Simulation summary

[r²SCAN+rVV10] HTeY in P-6m2 (remark: doubtful): electron effective mass m* = 0.35 m₀
[HISS] FeCo2Pt in P4/mmm (remark: doubtful: it relaxed to a cell whose proportions differ from the given one's by over 8%): electronic DOS in a window of about ±0.2 eV centered on the Fermi energy = 0.290 states/eV per atom, spin polarization around the Fermi energy = -49.18 %, elastic stiffness coefficient c11 = 56.51 GPa, elastic stiffness coefficient c12 = 379.3 GPa, elastic stiffness coefficient c13 = 107.8 GPa, elastic stiffness coefficient c33 = 243.3 GPa
[MACE-MPA-0 (machine-learned potential)] MgN2Ti in R-3m: volume = 9.9 Å^3/atom
[r2SCAN] GaMgScSe2Te2 in C2: minimum optical phonon frequency ω_min at the Γ point (imaginary modes negative) = 52.13 cm-1, ε∞ (isotropic average) = 6.322, direction-averaged n(0) = 2.514
[rVV10] AuSeH in P-1: lattice parameter a = 3.773 Å, cell length b = 6.370 Å, unit-cell parameter c = 6.385 Å, density = 7.175 g/cm3, mean distance to the closest neighbouring atom = 1.905 Å
[MS0] MgRh4Zn3Zr4 in I4mm, uniaxial [001] strain of -0.8%: calculated band gap Eg = 0.00 eV
[HSEsol] Ti5CuAl4 in P4/mmm: electronic DOS in a window of about ±0.2 eV centered on the Fermi energy = 0.560 states/eV per atom
[r2SCAN] AuBaF6K in C2, constrained to the BaAgAuF6 lattice (remark: without LO-TO splitting): highest optical phonon frequency at Γ = 637 cm-1
[HSE06+D3(BJ)] PtS2Se2Sn in C2/m, uniaxial [001] strain of +1.6%: volume = 21.8 Å^3/atom
[optB88-vdW] As4GaIn3 in P-4m2: calculated band gap Eg = 0.00 eV [experiment: As4GaIn3 (alloy, F-43m): band gap 0.57 eV (13 K, photoluminescence)]
[PBEsol] AlIn3Te4 in Pm-3m: electronic DOS in a window of about ±0.4 eV centered on the Fermi energy = 0.395 states/eV per atom, highest Γ-point phonon frequency of the simulation cell = 131.6 cm-1, formation energy referenced to the Fm-3m phases of InTe and AlTe = 26.16 meV/atom
[GAM] AgInO8Se2 in C2/m: E_f = -0.70 eV atom⁻¹
[PBEsol] vacancy-ordered double perovskite Cl6Cs2Hf: volume = 30.8 Å^3/atom
[PBEsol] CHfSTa in P-6m2: minimum optical phonon frequency ω_min at the Γ point (imaginary modes negative) = 76.45 cm-1, 300 K lattice-scattering resistivity in the basal plane = 20.57 uOhm cm, phonon-limited electrical resistivity ρc at 300 K = 46.73 uOhm cm, e-ph coupling constant = 0.560, mean free path of electrons at 300 K = 5.205 nm
[PET-OMat-S (machine-learned potential)] AuPZr2 in Amm2 (remark: without LO-TO splitting): highest optical phonon frequency at Γ = 289 cm-1
[BEEF-vdW] PbSn4S5 in R-3m: volume = 26.2 Å^3/atom